## tetrataenite (NiFe), -4.5% biaxial strain in the (001) plane
PBEsol results
remark: without LO-TO splitting
highest-frequency Γ mode without LO–TO splitting: 309 cm^-1

## Pt6GaAs [P4/mmm]
LDA results
mean density of states in a window of roughly ±0.2 eV centred on E_F: 0.700 states/eV per atom

## CoNiCu2 [P3m1, no. 156]
LDA results
mean density of states in a window of roughly ±0.2 eV centred on E_F: 0.949 states/eV per atom
average Fermi velocity: 3.107 10⁵ m/s
near-E_F spin polarization: -64.23 %
highest spin moment of any atom: 1.695 μB

## VFeSb [F-43m]
r²SCAN results
remark: doubtful: a missing or small moment may come from starting with too little spin, or none
elastic stiffness coefficient c44: 52.14 GPa

## rutile germanium oxide [P4_2/mnm, no. 136], -1% uniaxial strain along [001]
HSE06@PBE results
calculated direct gap E_g,dir: 3.578 eV
experimental value: unstrained GeO2 (rutile, P42/mnm): band gap = 4.68 eV (10 K, optical absorption)

## ordered In0.5Ga0.5Se [R3m, no. 160], +3% uniaxial strain along [1-100]
r2SCAN+D3(BJ) results
total energy per atom referenced to zero strain: 5.243 meV per atom
longitudinal stress in uniaxial tension (+) or compression (−): 2.111 GPa

## β-cobalt metal
PBE results
bulk modulus K: 215 GPa
experimental value: bulk modulus = 182 GPa (300 K)

## RuNbO4 [Cmmm], at 5 GPa
PET-OMat-S (machine-learned potential) results
volume: 11 Å³/atom

## ordered Sc0.75Al0.25N [R-3m, no. 166]
PBE results
a-axis length: 3.129 Å
cell parameter along the c axis: 30.49 Å
mass per unit volume: 4.199 g/cm3
mean NN distance: 2.196 Å

## La2PbSnS6 [P2_1/c, no. 14]
RPBE results
mean density of states in a window of roughly ±0.4 eV centred on E_F: 0.204 states/eV per atom

## NbV3O8 [Pmmm, no. 47], +4.5% shear strain between [100] and [010]
SevenNet-0 (machine-learned potential) results
total energy per atom referenced to zero strain: 1.839 meV per atom
shear stress: 1.588 GPa

## InAlPSb [P3m1, no. 156]
PET-OMat-S (machine-learned potential) results
volume: 28 Å³/atom

## NaMnP [P4/nmm, no. 129]
PBEsol results
mean density of states in a window of roughly ±0.2 eV centred on E_F: 0.523 states/eV per atom
near-E_F spin polarization: -34.66 %
Voigt–Reuss–Hill shear modulus: 34.59 GPa
Young's modulus E in the Hill approximation: 84.23 GPa
elastic stiffness coefficient c11: 107.8 GPa
elastic stiffness coefficient c12: 73.01 GPa

## TaNbSe5 [Cmcm]
PBE results
volume: 40 Å³/atom

## ordered Ir2Ge0.75Si0.25 [Pmm2, no. 25]
MACE-MPA-0 (machine-learned potential) results
volume: 14 Å³/atom

## delafossite CuYO2 [R-3m, no. 166]
PBEsol results
lowest ω_opt(Γ) (< 0 if imaginary): 123.0 cm^-1
mean high-frequency relative permittivity: 5.027
static refractive index n(0) averaged over directions: 2.242
double refraction (n_e − n_o): -0.137

## Al3PAs2 [I-4m2]
RPBE results
lowest ω_opt(Γ) (< 0 if imaginary): 94.54 cm^-1
mean high-frequency relative permittivity: 8.940
static refractive index n(0) averaged over directions: 2.990

## ilmenite-type zinc tin trioxide [R-3, no. 148]
PBEsol results
a-axis length: 5.315 Å
cell parameter along the c axis: 14.04 Å
mass per unit volume: 6.731 g/cm3
mean NN distance: 2.033 Å
experimental value: a = 5.284, c = 14.091 Å (ilmenite, powder X-ray diffraction)

## ordered Zr0.75Hf0.25O2 [Pmm2, no. 25], -0.75% uniaxial strain along [100]
SevenNet-l3i5 (machine-learned potential) results
total energy per atom referenced to zero strain: 0.381 meV per atom
longitudinal stress in uniaxial tension (+) or compression (−): -1.419 GPa

## ZnCo2S4 [Fd-3m, no. 227], +1% uniaxial strain along [001]
PBEsol results
total energy per atom referenced to zero strain: 0.538 meV per atom
longitudinal stress in uniaxial tension (+) or compression (−): 1.241 GPa

## TaVS5 [I4mm]
LDA results
mean density of states in a window of roughly ±0.2 eV centred on E_F: 0.566 states/eV per atom

## scheelite-type yttrium chromate(V)
PET-OMat-S (machine-learned potential) results
volume: 12 Å³/atom
experimental value: YCrO4 (I41/amd): volume = 13.17 Å³/atom (diffraction)

## Hf3CoRu2B3 [Amm2, no. 38], +2% biaxial strain in the (100) plane, other dimensions held
PBEsol results
remark: doubtful: the average over energy may be far from the value at the Fermi level itself, and can even change the other way
mean density of states in a window of roughly ±0.2 eV centred on E_F: 0.248 states/eV per atom

## Mg2PtHg [P6_3/mmc, no. 194]
PET-OMAD-S (machine-learned potential) results
lowest ω_opt(Γ) (< 0 if imaginary): -26.50 cm^-1

## L12 NbRh3, at 7.5 GPa
RPBE results
calculated bandgap energy: 0.0 eV

## W3MoSe4Te4 [Pm, no. 6], -2.4% uniaxial strain along [100]
HSE06@PBE results
calculated direct gap E_g,dir: 1.313 eV

## TaNbC2 [Pmm2]
PBEsol results
heat of formation: -0.2 eV atom⁻¹

## Pt10In2CSe [Pmmm, no. 47]
SevenNet-l3i5 (machine-learned potential) results
lowest ω_opt(Γ) (< 0 if imaginary): -248.8 cm^-1

## In5GaSb3As3 [Cm, no. 8]
PBEsol results
calculated bandgap energy: 0.0 eV

## InBNSb [R3m, no. 160], -1.5% uniaxial strain along [11-20]
PBEsol results
volume: 17 Å³/atom

## Ca5Ni9As7 [P-6, no. 174]
PBE results
a-axis length: 10.17 Å
cell parameter along the c axis: 3.958 Å

## dhcp copper
LDA results
volume: 11 Å³/atom
experimental value: Cu (Fm-3m): volume = 11.79 Å³/atom (293 K, diffraction)